Computed values

Sn4LiSe8 [C2/m] by r2SCAN => G-modulus 13 GPa, E 33 GPa
As2O5Te [C2/c] by r2SCAN => formation energy -1.15 eV atom⁻¹
tetragonal BaCN2 by r2SCAN => compression modulus 63 GPa; vs expt.: bulk modulus = 69 GPa (tetragonal, powder, 300 K, high-pressure synchrotron X-ray diffraction in diamond anvil cell)
BeAl2SeS3 [Pnma] by HSE06+D3 => V/N 19.2 A^3/atom
AlInSe3 (11-20) surface [P61], against: water by HSE06, as a correction to r2SCAN+rVV10 (remark: about 0.4 eV less on a face of like energy) => HSE06 ionization potential 6.46 eV, HSE06 electron affinity 3.81 eV
CuNa3Te2 [Ibam] by DD-r2SCANH with spin-orbit coupling => calculated bandgap energy 2.37 eV
PtPdCsGe2 [I-4m2] by r2SCAN => formation energy -0.46 eV atom⁻¹
Gd16Ti15O48B [P1] by r2SCAN+U => compression modulus 173 GPa
TaTi4CrO12 [Cmmm] by HSE06 => highest magnetic moment on any atom 2.45 Bohr magnetons, volume magnetization μ0M 0.00 T, energy of the lowest non-ferromagnetic order relative to the ferromagnetic state -2 meV per magnetic atom
SnNi4Zr [F-43m] by r2SCAN => crystal density 9.11 g cm⁻³, formation energy with respect to competing phases 29 meV atom⁻¹, cohesive energy (E_coh) 4.95 eV atom⁻¹, density of states at the Fermi level 0.82 per eV per atom
CuMg(OH)4 [P-1] by r2SCAN+U+rVV10 => calculated minimum direct energy gap 2.37 eV
CaScBO4 [Pnma] by r2SCAN => compression modulus 131 GPa
ordered Sn0.75Ge0.25O2 [C2/c] by r2SCAN => crystal density 6.91 g cm⁻³, formation energy with respect to competing phases 32 meV atom⁻¹, cohesive energy (E_coh) 4.82 eV atom⁻¹
CaAlGeN3 [Cc] by r2SCAN => crystal density 4.02 g cm⁻³, formation energy with respect to competing phases 150 meV atom⁻¹, cohesive energy (E_coh) 4.93 eV atom⁻¹
V2Ni2AgNaO8 [P-1] by r2SCAN+U+rVV10 => compression modulus 86 GPa
In2Mg2Se5 [R3m] by r2SCAN+rVV10 => formation energy -1.00 eV atom⁻¹
IrNb2Te4 [C2/m] by r2SCAN => V/N 23.4 A^3/atom
La3NaSiS3 [I4132] by r2SCAN => formation energy -1.87 eV atom⁻¹
Ba21OSe6S8F12 [Cm] by r2SCAN => formation energy -3.06 eV atom⁻¹
V2IrGaO8 [C2/m] by r2SCAN+U => G-modulus 58 GPa, E 149 GPa
B2TeO6 [R-3] by HSE06 => calculated minimum direct energy gap 5.44 eV, calculated band gap with SOC 5.17 eV
SnO2 [C2/m] by r2SCAN0 => calculated bandgap energy 4.44 eV; vs expt.: SnO2 (P42/mnm): band gap = 3.54 eV
Ta7Si5As6S [P-4m2] by LDA => formation energy -0.62 eV atom⁻¹
ordered Mg0.25Hg0.5Cd0.25Te [I-42m] by HSE06 => calculated minimum direct energy gap 1.11 eV, calculated band gap with SOC 0.82 eV
Hf2Al2Ca3SiO12 (100) surface [I41/acd] by r2SCAN (remark: may be polar) => E_surf 1.98 J/m2
ReBr4 (001) surface [C2/m] by the study of adsorption in HSE06 (starting from r2SCAN+rVV10's structures) => adsorption energy E_ads of CO calculated with the HSE06 hybrid functional -0.01 eV
ScAlZr2N2 [P63/mmc], (20-21) surface by r2SCAN => E_surf 1.66 J/m2
NiScSi2 [Cmcm] by r2SCAN => mean formation energy of a set of vacancies 1.65 eV
Cu2HfSi2 [I4/mmm] by r2SCAN => compression modulus 160 GPa
Re3WZr2 [R-3m] by r2SCAN => calculated bandgap energy 0.00 eV
Ti3N [P6322] by r2SCAN => G-modulus 77 GPa, E 201 GPa
Na2Sr10Zn12O24 (10-1) surface [P1] by r2SCAN => E_surf 0.84 J/m2